crystal & symmetry & functional & atomic volume [Å³/atom] & measured \\
\hline
Pb3SnI8 & P2/m & PBE+D3(BJ) & 41.8 & - \\
Mn3Co3AsSb2 & P-62m & PBE & 14.5 & - \\
GeSiN2O & P21 & MACE-MPA-0+D3(BJ) (machine-learned potential) & 12.9 & - \\
ordered Si$_{0.3125}$Ge$_{0.6875}$ & Pm & LDA & 21.0 & - \\
ordered Cs$_{0.5}$Rb$_{0.5}$H & P4/mmm & optB88-vdW & 29.5 & - \\
Ta$_{3}$NbSi$_{4}$C$_{8}$ & I$\bar{4}$m2 & PET-OMat-S (machine-learned potential) & 12.4 & - \\
B$_{6}$P & R$\bar{3}$m & LDA & 8.5 & - \\
SnGeSi2O8 & P1 & rigid-ion Morse (force field) & 16.6 & - \\
BeAlCo2 & Fm-3m & PET-OMat-S (machine-learned potential) & 10.3 & - \\
ordered Ga$_{0.2}$Al$_{0.8}$P & I$\bar{4}$ & PET-OMat-S (machine-learned potential) & 20.9 & - \\
CuGaI$_{4}$ & C2/m & PBE+D3(BJ) & 30.5 & CuGaI4 (I-4): volume 35.91 Å³/atom (diffraction) \\
NaPdPb & Fmmm & PET-OMat-S (machine-learned potential) & 23.0 & - \\